compound & symmetry & case & theory & remark & calculated band gap [eV] & measured \\
\hline
VAu$_4$ & C2/m, No. 12 & - & WC & - & 0.00 & - \\
strontium metasilicate & Pm-3m, No. 221 & - & DD-r2SCANH & - & 6.40 & - \\
Na2PbSnCl6 & R3 & - & HSE06 & - & 4.17 & - \\
trihafnium tetranitride & Pnma, No. 62 & - & PBEsol & - & 0.92 & Hf3N4 (cubic (c-Hf3N4), I-43d): band gap = 1.8 eV \\
moly disilicide & Cmcm, No. 63 & - & LDA & - & 0.00 & - \\
ZrFe$_2$Ga & Fm-3m, No. 225 & - & LDA & - & 0.00 & - \\
Sc2RuIn & P4/mmm & at 6 GPa & HSE06 & - & 0.00 & - \\
TiNb$_3$ & P4/nmm, No. 129 & - & WC & - & 0.00 & - \\
LaRuIn$_5$ & P4/mmm, No. 123 & - & r2SCAN & - & 0.00 & - \\
Y$_3$GaO & Pm-3m, No. 221 & - & HSE06 & - & 0.00 & - \\
MgBe$_4$S$_2$Se$_3$ & R3m, No. 160 & - & HSE06 & - & 3.53 & - \\
BeHg$_3$S$_4$ & I-42m, No. 121 & - & TASK & - & 1.40 & - \\
B2 iron monoaluminide & - & - & PBEsol & - & 0.00 & band gap = 0 eV (metallic, no gap) \\
ordered Ba$_{0.5}$Ca$_{1.5}$IrAgN & Fmmm, No. 69 & - & HSE06 & - & 0.00 & - \\
Mg2Pb2SnS5 & R3m & +2.4% uniaxial strain along [0001] & r2SCAN+rVV10+SOC & doubtful: the gap is so narrow that the bands may be crossed or inverted & 0.12 & - \\
ordered Ga$_{0.5}$Al$_{0.5}$P$_{0.25}$Sb$_{0.75}$ & Pmm2, No. 25 & on the lattice of Ga2Al2PAs3 & PBEsol & doubtful: the gap is so narrow that the bands may be crossed or inverted & 0.06 & - \\
Ru$_5$Ge & P2/m, No. 10 & +2% uniaxial strain along [010] & HSE06 & - & 0.00 & - \\
Ti$_6$Zn$_4$AlCd & C2/m, No. 12 & - & HSE06 & - & 0.00 & - \\
TaMoSi3C5 & R3m & - & HSE06 & - & 0.00 & - \\
Nb$_4$N$_3$ & Cmmm, No. 65 & - & r2SCAN & - & 0.00 & NbN0.75 (alloy): band gap = 0 eV (metallic, no gap) \\
InAl$_2$PAs$_2$ & I-4m2, No. 119 & at 3 GPa & r2SCAN & - & 1.65 & - \\
Ag$_8$Ga & I4/mmm, No. 139 & - & PBEsol & - & 0.00 & - \\
Y$_3$Zn$_2$In & P4/mmm, No. 123 & - & LDA (VWN) & - & 0.00 & - \\
InTi$_2$C & R3m, No. 160 & on the lattice of MgTi2C & HSE12 & - & 0.00 & unstrained InTi2C (P63/mmc): band gap = 0 eV (a metal, no gap) \\
SnGeSTe & R3m & +1.6% biaxial strain in the (0001) plane & AM05 & - & 0.17 & - \\
RuCuTi$_2$ & Fm-3m, No. 225 & - & HSE12s & - & 0.00 & - \\
Ba$_4$AgAu$_3$As$_2$P$_2$ & Imm2, No. 44 & - & HSE06 & - & 0.00 & - \\
calcium monoaluminate & Cmcm, No. 63 & - & DSH & - & 7.92 & - \\
ordered MgSn$_{0.5}$Si$_{0.5}$As$_2$ & I-4, No. 82 & on the lattice of Cd2SnSiAs4 & HSE06 & - & 1.71 & - \\
InGa$_2$PAs$_2$ & Cm, No. 8 & - & PBEsol & - & 0.33 & - \\
BaSr2SiO5 & Fmmm & - & optB88-vdW & - & 3.45 & - \\
BaSeBr & Immm, No. 71 & - & HSE06 & - & 2.62 & - \\